First-principles data

| Compound | Space group | System | expt. | Functional | Ionization potential [eV] |
|---|---|---|---|---|---|
| beta-CuI(0001) surface | P-3m1, No. 164 | I termination above Cu, from the bulk band edges | CuI (F-43m): ionisation energy = 5.2 eV | r²SCAN+rVV10 | 4.90 |
| monoclinic KCr5S8(91-1) surface | C2/m, No. 12 | CrS3 (out of KCr5S8) termination above KCr4S5 (out of KCr5S8) and KCr5S8, from the bulk band edges | - | HSE | 5.82 |
| Ag2AsPSe4 | P1 | (1-10) surface, ending in Se over P, Se and Ag, from the bulk band edges | - | HSE | 6.74 |
| trigonal LaAgZnAs2(10-12) surface | P3m1, No. 156 | As termination above Ag, from the bulk band edges | - | r²SCAN | 3.98 |
| rhombohedral SrNi2(AsO4)2(01-15) surface | R-3, No. 148 | O termination above 2 O, from the bulk band edges | - | r²SCAN+U | 7.85 |
| orthorhombic Bi2TiO5(001) surface | Pnma, No. 62 | Bi termination above O and O, from the bulk band edges | - | r²SCAN | 4.99 |
| orthorhombic Rb2AgVS4(010) surface | Fddd, No. 70 | 2 S termination above Rb2AgV, from the bulk band edges | - | HSE | 5.70 |
| orthorhombic Ba2TaO3N(011) surface | Cmcm, No. 63 | Ba2TaO3N termination above Ba2TaO3N, from the bulk band edges | - | HSE | 3.66 |
| C2H12N6O6S2Zn | Fdd2 | (100) surface, ending in H over N (out of NO), 2 H (out of H3N), CNS (out of CNSO), O (out of CNSO), O, H, HN (out of H3N), O (out of NO), H, ZnH2 and NO, from the bulk band edges | - | HSE | 6.70 |
| monoclinic MgMo2O7(100) surface | P21/c, No. 14 | O termination above O and Mo, from the bulk band edges | - | HSE | 10.43 |
| monoclinic Ba(BF4)2(11-1) surface | C2/m, No. 12 | 2 F termination above F, from the bulk band edges | - | r²SCAN | 9.70 |
| SrAlO(BO3) | Pccn | (010) surface, ending in O over Sr, O and B, from the bulk band edges | - | HSE | 6.91 |
| post-perovskite Fe2O3(011) surface | Cmcm, No. 63 | O termination above O and O, from the bulk band edges | Fe2O3 (hematite (alpha, corundum type), R-3c): ionisation energy = 6.6 eV (film, photoelectron spectroscopy) | r²SCAN+U | 6.97 |
| Na2PdCl4 | P4/ncc | (001) surface, ending in PdCl4 over 4 Na, from the bulk band edges | - | HSE | 7.88 |
| monoclinic SrSnGeO5(100) surface | C2/c, No. 15 | O termination above O and SrSnGeO, from the bulk band edges | - | r²SCAN | 7.03 |
| triclinic KNp(SO4)2(010) surface | P-1, No. 2 | O termination above O and K, from the bulk band edges | - | r²SCAN | 4.74 |